Sr2Mn6O13 in C2/m; PBE+U; largest atomic spin magnetic moment 3.520 μ_B
Sr2SiMnO6 in P-3m1; PBE0 (remark: not the ground state); largest atomic spin magnetic moment 2.591 μ_B
VBi4Al7O18 in P2; r²SCAN; largest atomic spin magnetic moment 1.830 μ_B
FeCo3Cr2O8 in Cm; r²SCAN; largest atomic spin magnetic moment 3.970 μ_B
Lu5Fe2B2C5 in Cmmm; GGA-PBE; largest atomic spin magnetic moment 0.990 μ_B
Cr2SiO5 in Cmc2_1; PBE+U; largest atomic spin magnetic moment 2.960 μ_B
HgMnTe2 in P-4m2; HSE03; largest atomic spin magnetic moment 4.420 μ_B
NaTlCrO3 in Pna2_1; r²SCAN; largest atomic spin magnetic moment 1.950 μ_B
CdMnTi2O6 in R3, -0.75% biaxial strain in the (0001) plane; DFT-LDA; largest atomic spin magnetic moment 4.614 μ_B
LuV2Co2B in Cmm2; GGA-PBE; largest atomic spin magnetic moment 0.000 μ_B
LiFePO4 in Pnma; GGA-PBE (remark: not the ground state); largest atomic spin magnetic moment 3.602 μ_B; vs experiment: ordered moment = 3.93 μB (olivine, single crystal, for Fe, 10 K, single-crystal neutron diffraction)
Y2Mn2O7 in Fd-3m, uniaxially strained by -2.25% along [001]; PBE+U; largest atomic spin magnetic moment 3.086 μ_B
ReAg2Cl6 in R-3, ε_biax = -0.8% in the (0001) plane; HSE06@PBE; largest atomic spin magnetic moment 2.136 μ_B
CaCo3Pt4O12 in Im-3; PBE+U; largest atomic spin magnetic moment 2.630 μ_B
spinel MnRh2O4, +6.75% [001]/[110] shear strain; PBE0 (remark: doubtful: differences from other cells or methods may come from unequal k-meshes, smearings or other settings); largest atomic spin magnetic moment 4.036 μ_B
lead nickel tungstate (Pb2NiWO6) in Fm-3m, uniaxially strained by -1% along [001]; GGA-PBEsol; largest atomic spin magnetic moment 1.585 μ_B; energy difference ΔE with respect to the unstrained lattice 0.701 meV atom⁻¹; applied uniaxial stress (σ > 0 for tension) -1.676 GPa
PbBi2V2O9 in Cmc2_1; r²SCAN; largest atomic spin magnetic moment 0.000 μ_B
CuCrSnS4 in Imma; GGA-PBE; largest atomic spin magnetic moment 3.015 μ_B
TlSbVO4 in P4_322; PBE+U; largest atomic spin magnetic moment 0.000 μ_B
manganese metagermanate (MnGeO3) in R3c, ε_biax = -1.2% in the (0001) plane; DFT-LDA; largest atomic spin magnetic moment 4.684 μ_B; vs experiment: unstrained MnGeO3 (orthopyroxene (enstatite type), Pbca): ordered moment = 4.04 μB (for Mn, 4.2 K, second Mn sublattice, neutron diffraction)
ilmenite-type manganese metastannate, at p = 3 GPa; GGA-PBEsol; largest atomic spin magnetic moment 4.293 μ_B
chromium nitride (CrN) in I4/mmm; GGA-PBE; largest atomic spin magnetic moment 2.116 μ_B; vs experiment: CrN (orthorhombic, Pnma): ordered moment = 2.4 μB (for Cr)
Sr2Mn2O5 in Pbam, (100)-layered antiferromagnetic order; r²SCAN; largest atomic spin magnetic moment 3.441 μ_B; vs experiment: Sr2Mn2O5 (Pbam): ordered moment = 3.44 μB (for Mn, at 20 K, by neutron diffraction, on a powder)
Mn2BiAsO6 in Cmc21; r²SCAN; largest atomic spin magnetic moment 4.530 μ_B